DFT results

| crystal | space group | system | theory | remark | result | measured |
|---|---|---|---|---|---|---|
| ZnSnO2 | Pm | N substituting for O (3-fold site), N doping level: 6.25% | PBE | - | unit-cell edge length a 3.572 Å; b-axis length 3.454 Å; length of lattice vector c 5.156 Å; average distance from the dopant site to its 3 nearest neighbors 2.065 Å; atomic volume change ΔΩ/Ω_0 -1.194 % | - |
| monoclinic hafnium dioxide | P2_1/c | Sc substituting for Hf, 1 of 8 replaced | PBEsol | doubtful | total magnetic moment per cell 0.215 μ_B; highest spin moment of any atom 0.031 μ_B | - |
| GaAlAs2 | P3m1 | (11-20) surface, 4.0 Å film | WC | - | calculated band gap 1.92 eV | - |
| Mg2GeSiN4 | P21 | - | r2SCAN | - | mean bond length at the Ge site for 4-fold coordination 1.858 Å | - |
| ZrSnS4 | Imma | (110) surface, 5.1 Å film | PBEsol | - | VBM depth below vacuum 5.79 eV | - |
| dirubidium sulfide | - | thin film exposing the (111) face, about 9 Å thick, with cesium in place of the outermost rubidium | r2SCAN | - | EA 0.56 eV | - |
| AlIn3 | Pm-3m | - | SevenNet-0 (machine-learned potential) | - | formation energy per atom 0.12 eV atom⁻¹ | - |
| CuO | P42/mmc | Ag substituting for Cu, 25% Ag | PBE | doubtful: the average over energy may be far from the value at the Fermi level itself, and can even change the other way | density of states N(E) averaged over approximately E_F ± 0.4 eV 0.545 states/eV per atom | - |
| WRu (11-20) surface | R-3m | thickness t = 4.1 Å | r2SCAN+SOC | - | density of states N(E) averaged over approximately E_F ± 0.2 eV 0.877 states/eV per atom | - |
| Sn4SSe7 | - | neutral Sn vacancy (site 4 of 4) in a sheet, 36-atom cell | PBE | doubtful | electron work function 5.99 eV | - |
| ε-Au3In (100) surface | - | thickness t = 4.7 Å | PBE | - | electron work function 4.61 eV | - |
| tungstic oxide | P-42_1m | N substituting for O (next to 1 W), N doping level: 4.17% | WC | doubtful: the cells may differ in a second way, such as a distortion that only some of them made, so their differences needn't come from the stated change | calculated maximum gap around the Fermi energy 0.819 eV; calculated HOMO-LUMO gap 0.079 eV | undoped WO3 (P21/c): band gap = 2.6 eV (bulk) |
| SnSi2Ge3 (010) surface | Imm2 | 12.1 Å film with H-terminated surfaces | PBE | - | VBM depth below vacuum 4.18 eV | - |
| B2AsSb | R3m | (11-20) surface, 3.6 Å film | MACE-MPA-0 (machine-learned potential) | - | surface formation energy 0.66 J m⁻² | - |
| MnVAlB2 | C2/m | - | TPSS | - | density of states N(E) averaged over approximately E_F ± 0.4 eV 0.501 states/eV per atom | - |
| RuIrCo3 (110) surface | I4mm | thickness t = 3.7 Å | r2SCAN | - | electron work function 4.86 eV | - |
| hafnium(IV) silicate (110) surface | I4_1/amd | thickness t = 7.0 Å | PBEsol | - | average nearest-neighbour interatomic distance 1.721 Å; slab thickness d between the centres of the outermost atoms 6.534 Å; shortest interatomic distance 1.629 Å | - |
| BaSr3F8 | Pm-3m | - | PBEsol | - | harmonic average of the effective mass of holes over crystal directions 2.769 m0; polycrystalline shear modulus in the Voigt-Reuss-Hill approximation 31.81 GPa; Hill Young's modulus E_H 82.96 GPa; max. Γ phonon freq. (computed cell) 354.8 1/cm; BaF2–SrF2 mixing energy (Fm-3m endmembers as reference) 10.92 meV/atom; Poisson's ratio (Voigt–Reuss–Hill average) 0.304 | - |
| hexagonal-diamond germanium (0001) surface | - | 10.0 Å film with H-terminated surfaces | HSE06 | - | calculated band gap 0.76 eV | - |
| YSi2TaO8 | I-4 | - | r2SCAN+rVV10 | - | calculated maximum gap around the Fermi energy 3.844 eV; calculated HOMO-LUMO gap 3.844 eV | - |
| CrB-type BaPb (001) surface | - | thickness t = 14.4 Å | PBEsol | - | electron work function 2.99 eV | - |
| Ga2AlN3 | Cm | neutral vacancy on the N sublattice (site 3 of 6), supercell of 36 atoms | PBE | doubtful: the moment doesn't fit the electron count, so bands are partly filled on this k-mesh | calculated maximum gap around the Fermi energy 2.182 eV; calculated HOMO-LUMO gap 0.000 eV | Ga2AlN3 (alloy, P63mc): band gap = 4.09 eV (film, photoluminescence peak) |
| Y2BiO2 | I4/mmm | neutral vacancy on the Y sublattice, biaxial ε_∥ = -0.75%, (001) plane in the ordered lattice's basis, cell size 25 atoms | PBEsol | - | avg. 1NN radial relaxation around the defect (+ outward, − inward) 0.193 Å; largest displacement of a host atom 0.345 Å | - |
| Sr2HfTiO6 (100) surface | I4/m | thickness t = 8.4 Å | PBEsol | - | EA 3.13 eV | - |
| InGa2AlSb4 | P3m1 | (11-20) surface, 11.0 Å film | LDA | - | EA 4.05 eV | - |
| 2H beta-gallium monoselenide | - | 2D slab, 1-layer slab | PBE+rVV10L | - | EA 3.86 eV | GaSe (phase not stated): electron affinity = 3.35 eV |
| TiBr2Cl2 | P2 | - | vdW-DF-cx | doubtful | harmonic average of the effective mass of holes over crystal directions 1.545 m0 | - |
| In2AlP2As (11-20) surface | P3m1 | thickness t = 10.4 Å | rev-vdW-DF2 | doubtful: it includes the strain energy of another functional's geometry | surface formation energy 0.77 J m⁻² | - |
| Ni2GeSi (100) surface | Pmn2_1 | thickness t = 8.4 Å | PBE | doubtful: it includes the strain energy of another functional's geometry | surface formation energy 1.65 J m⁻² | - |
| Mo2SeTe3 | P3m1 | neutral vacancy on the Mo sublattice (site 1 of 4), 36 atoms per supercell, pure elements as reference | rVV10 | - | defect formation energy 2.94 eV | - |
| Zn7S4Se2Te | R3m | In substituting for Zn (site 5 of 7), 1 in 21 | r2SCAN | - | unit-cell edge length a 3.959 Å; length of lattice vector c 68.41 Å; average distance from the dopant site to its 4 nearest neighbors 2.704 Å; atomic volume change ΔΩ/Ω_0 2.057 % | - |
| W2MoSi6 | C222 | - | LDA | doubtful: it includes the strain energy of another functional's geometry | formation energy per atom -0.42 eV atom⁻¹ | - |